GGA-PBEsol gives ZnZr$_2$C (No. 63) an electronic density of states near the Fermi level (within about 0.2 eV) of 0.475 states/eV per atom.

GGA-PBEsol predicts that the (010) In$_3$P$_2$As surface (No. 9) (18.9 Å thick) has a surface formation energy of 0.62 J/m^2.

HSE predicts that v$_\text{Pd}^{0}$ in PdRh$_2$Si$_2$ (No. 127) (30-atom supercell) has an electronic density of states near the Fermi level (within about 0.4 eV) of 0.283 states/eV per atom.

r²SCAN predicts that Ga$_\text{Al}^{0}$ (site 2 of 5) in Al$_5$GaAs$_3$Sb$_3$ (No. 8) (relative to the pure elements, supercell of 24 atoms) (remark: doubtful) has a defect formation energy of 0.03 eV.

r²SCAN gives C$_\text{N}$ (site 1 of 8) in Cr$_3$W$_5$N$_8$ (No. 156) (with 4.17% carbon) an electronic density of states near the Fermi level (within about 0.4 eV) of 0.359 states/eV per atom, a spin polarization near E$_F$ of 14.75 %, a net spin magnetisation per cell of 17.77 Bohr magnetons and a maximum local spin moment of 1.966 Bohr magnetons.

DFT-LDA predicts that Na$_\text{Ca}$ (4-fold site) in SnCa$_3$F$_2$ (No. 63) (1 out of 12) has a theoretical largest spacing between adjacent energy levels near the Fermi level of 1.051 eV and a theoretical energy gap between occupied and unoccupied states of 0.000 eV.

GGA-PBEsol gives FeCrRhRuP$_4$ (No. 6) a theoretical electronic band gap of 0.00 eV.

r²SCAN predicts that the (11$\bar{2}$0) RuTaGe surface (No. 187) (8.5 Å thick) has a surface formation energy of 2.42 J/m^2.

N12 predicts that sodium manganese silicate (No. 7) has a maximum local spin moment of 4.338 Bohr magnetons.

HSE gives the (100) Ruddlesden-Popper ZrBa$_2$O$_4$ surface (No. 139) (8.3 Å thick) an E$_{vac}$ − E$_{VBM}$ of 4.61 eV.

HSE06+D3 gives Pt$_2$SnTiSe$_8$ (No. 8) a V/N of 23.5 Å^3/atom.

r²SCAN predicts that HfB12 (Fm-3m) has a V/N of 7.7 Å^3/atom.

MS0 gives the (11$\bar{2}$0) AgAu$_3$ surface (No. 187) (8.6 Å thick) an electronic density of states near the Fermi level (within about 0.2 eV) of 0.329 states/eV per atom.

r²SCAN predicts that bismuth niobate (No. 15) has a formation energy of -2.29 eV atom⁻¹.

r2SCAN+SOC predicts that the (110) surface of MgSc2Ir (P4/mmm) (17.6 Å film) has a surface formation energy of 1.14 J/m^2.

GGA-PBEsol gives the (010) Al$_2$SrBa$_2$As$_4$ surface (No. 12) (4.2 Å thick) an E$_{vac}$ − E$_{VBM}$ of 3.40 eV.

HSE gives the (100) FeZr$_2$Si$_2$ surface (No. 127) (6.1 Å thick) an electronic density of states near the Fermi level (within about 0.2 eV) of 0.522 states/eV per atom.

r²SCAN predicts that the (0001) Pt$_3$Cr surface (No. 194) (6.7 Å thick) has a surface formation energy of 1.72 J/m^2.

GGA-PBEsol predicts that Zn$_2$Au$_4$ScMg (No. 166) has an electronic density of states near the Fermi level (within about 0.4 eV) of 0.344 states/eV per atom.

SOGGA gives Al$_4$Mn$_3$ (No. 139) an electronic density of states near the Fermi level (within about 0.4 eV) of 0.676 states/eV per atom, a spin polarization near E$_F$ of -35.19 % and a maximum local spin moment of 0.955 Bohr magnetons.

GGA-PBEsol predicts that Li$_\text{Co}$ in CoTa$_2$ (No. 140) (1 out of 8) has a ΔE$_{sub}$ of 2.59 eV.

HSE predicts that Pt substituting for Rh in La5Rh2In (Fmmm) (1 in 8) has an electronic density of states near the Fermi level (within about 0.4 eV) of 0.859 states/eV per atom.

HSE predicts that Mn$_\text{Co}$ in AuCo$_2$S$_4$ (No. 141) (1 out of 8) has a net spin magnetisation per cell of 2.201 Bohr magnetons and a maximum local spin moment of 3.319 Bohr magnetons.

r²SCAN predicts that tetragonal germanium disulfide (No. 122) has a V/N of 24.1 Å^3/atom. As measured, GeS2 (I-42d) has a volume of 22.88 Å³/atom (diffraction).